Calculated properties

In experiments on In0.75Ga0.25P (P63mc), the band gap is 1.6 eV (nanostructure, 10 K, photoluminescence assigned to band-to-band emission). According to HSE06@PBE, the Ga1 In3 P4(010) surface [Cm, monoclinic] (t$_{film}$ = 6.1 Å) has a calculated direct band gap of 1.908 eV.